DFT results

Crystal  Symmetry  Method  Remark  Result  measured
ErCu2Ge2  No. 139  r²SCAN  -  dip position in the reflection spectrum 510 nm; reflectance at the dip minimum 44 %  -
Nb5Ga2Sn  No. 69  r²SCAN  -  shortest Nb–Nb bond length 2.49 Å; shortest Ga–Ga bond length 2.55 Å; minimum Nb–Ga interatomic distance 2.69 Å; minimum Nb–Sn interatomic distance 2.85 Å  -
Ru2Sn3  No. 54  r²SCAN  -  atomic volume 19 Å³ per atom  Ru2Sn3 (P-4c2): volume 18.88 Å³/atom (diffraction)
YbZnPb  No. 186  r²SCAN  -  unscreened plasma energy of the conduction electrons 2.31 eV; minimum principal-axis bare plasma energy ħω_p,min 1.51 eV; lowest volume plasmon energy Ep 12.02 eV; solar absorptance of an opaque sample 45 %; visible light transmittance of a 10 nm film 10 %; energy width ΔE of the hyperbolic window 0.00 eV  -
Ba2Mg12In7  P-3  r²SCAN  elastically unstable  calculated density 4.06 g/cm³  -
Sc12MgNi6  No. 204  r²SCAN  -  atomic volume 20 Å³ per atom  -
SmDyBr3  C2/m  r²SCAN+rVV10  -  mh* along b 1.4 m_e; hole effective mass along a 3.1 m_e  -
Tl2HgSiS4  I-42m  r²SCAN+rVV10  -  in-plane (ab) hole effective mass 0.70 m_e; effective mass of holes in the c direction 4.0 m_e  -
Hf2Co2Sn  No. 127  r²SCAN  -  N(EF) with SOC 0.24 per eV per atom  -
Sr2CuGa7  No. 115  r²SCAN  -  electric field gradient Vzz at Sr -2.11 ×10²¹ V/m²; asymmetry parameter of the electric field gradient at Sr 0.82; magnitude of CQ(Sr) 15.6 MHz; highest-frequency Sr NQR line 2.45 MHz; electric field gradient Vzz at Cu -2.14 ×10²¹ V/m²; asymmetry parameter of the electric field gradient at Cu 0.00  -
LuPt2Si  No. 62  r²SCAN  -  elastic stiffness C11 257 GPa; elastic stiffness C12 139 GPa; elastic stiffness C13 120 GPa; elastic stiffness C22 365 GPa; elastic stiffness C23 112 GPa; elastic stiffness C33 211 GPa  -
C6H6F4N2O3  No. 4  r²SCAN+rVV10 shifted to the HSE06 gap  -  n(0) 1.61; electronic contribution to the dielectric constant 2.59; refractive index at a wavelength of 589 nm 1.64; birefringence Δn at long wavelengths 0.269; birefringence value (Δn) at λ = 589 nm 0.293; Abbe coefficient 27  -
La2Pt5Al3  No. 72  r²SCAN  -  ε″ (interband, 3 eV) 11; ε″ (interband, 5 eV) 8.0  -
Hf2Zr3Ni2  No. 12  r²SCAN  -  minimum Zr–Ni interatomic distance 2.57 Å; minimum Hf–Ni interatomic distance 2.64 Å  -
Na2Sc2NpSe6  No. 12  r²SCAN+rVV10  -  magnitude of CQ(Sc) 1.31 MHz; highest-frequency Sc NQR line 0.278 MHz  -
Ca2LaNi4Ga2  C2/m  r²SCAN  metallic, and in good metals electrons carry most of the heat  K/μ 2.62; longitudinal wave velocity 4.39 km/s; transverse speed of sound 2.21 km/s; average sound velocity 2.47 km/s; Debye temperature 278 K; minimum lattice thermal conductivity κ_min 0.70 W/(m·K)  -
Y12Al7Ge  No. 140  r²SCAN  -  elastic shear modulus 42.2 GPa; Young's modulus (Y) 103 GPa; negative ratio of transverse to axial strain 0.22; calculated density 4.20 g/cm³; K 61.7 GPa; AU 0.01  -
C8H6Br2CdN4  No. 63  r²SCAN+rVV10  -  in-plane electron mass 4.3 m_e; m*_DOS (electrons) 8.0 m_e; effective density of states for electrons at T = 300 K 5.7e+20 cm^-3; ΔE to next CB 0.25 eV; hole mass 1.6 m_e; in-plane hole mass 1.1 m_e  -
SrPtP  No. 198  r²SCAN  -  atomic volume 22 Å³ per atom  -
SrYAuS3  No. 63  r²SCAN  -  elastic stiffness C11 128 GPa; elastic stiffness C12 42.7 GPa; elastic stiffness C13 29.7 GPa; elastic stiffness C22 92.9 GPa; elastic stiffness C23 36.1 GPa; elastic stiffness C33 103 GPa  -
rock-salt LaAs  -  r²SCAN+rVV10  -  solar absorptance of an opaque sample 65 %; visible light transmittance of a 10 nm film 47 %; mean interband ε″ (800–2500 nm) 9.3  -
Mg5Zn4Ga  No. 123  r²SCAN  -  volume-normalised absorption cross-section of a small spherical particle in water over 400–700 nm 9.0 μm²/μm³; volume-normalised absorption cross-section of a small spherical particle in water over 700–1350 nm 0.76 μm²/μm³  -
Bi3In5S12  No. 12  r²SCAN  -  minimum In–S interatomic distance 2.52 Å; minimum Bi–S interatomic distance 2.63 Å  -
LaMnFeC2  No. 119  r²SCAN  -  density of states at the Fermi energy 0.38 per eV per atom  -